Compound & Symmetry & Case & Method & Remark & Result & lab value \\
\hline
Zr2PtPd3Si4 & P-4m2 & - & AM05 & - & electronic DOS in a window of about ±0.2 eV centered on the Fermi energy 0.471 states/eV per atom & - \\
Y2Ni3MnGe4 & P-4m2 & - & r2SCAN meta-GGA & - & net magnetization 0.36 μB per atom & - \\
MgHg2S3 & P-3m1 & - & r2SCAN meta-GGA & doubtful: the average over energy may be far from the value at the Fermi level itself, and can even change the other way & electronic DOS in a window of about ±0.2 eV centered on the Fermi energy 0.278 states/eV per atom & - \\
Pb4ZnS3Se2 & I4mm & lattice fixed to that of Pb4CdS3Se2 & r2SCAN meta-GGA & - & calculated smallest direct gap 1.238 eV & - \\
BaZrPd2Sb2 & P-3m1 & -3% isotropic strain within the (0001) plane & DFT-LDA & - & calculated band-gap energy 0.00 eV & - \\
Zr4FeNiAs2 & Pm & - & N12 & - & E_form -0.90 eV atom⁻¹ & - \\
MgSn3C4N8 & R-3m & - & HSE06 hybrid DFT & - & frequency of the lowest Γ-point optical mode (negative values denote imaginary frequencies) -168.3 cm^-1 & - \\
Ga4CO4 & Cmc21 & - & SevenNet-l3i5 (machine-learned potential) & without LO-TO splitting & highest Γ-point phonon frequency 693 cm^-1 & - \\
SrB2S4 & R-3 & +3% biaxial strain in the (0001) plane & DFT (PBEsol) & - & average volume per atom 22.4 Å3/atom & unstrained SrB2S4 (R-3): volume = 21.93 Å³/atom (diffraction) \\
KGeO & I4/mmm & lattice fixed to that of RbGeO & r2SCAN meta-GGA & - & nearest-neighbor distance averaged over all atoms 2.122 Å; mean K-site bond distance (CN = 5) 2.879 Å & - \\
carbon dioxide-I & - & pressurized to 2 GPa & r2SCAN+D3(BJ) & - & calculated smallest direct gap 7.649 eV & - \\
Ni2Cu4Al9 & P-3m1 & pressurized to 20 GPa & DFT (PBEsol) & - & electronic DOS in a window of about ±0.4 eV centered on the Fermi energy 0.208 states/eV per atom & - \\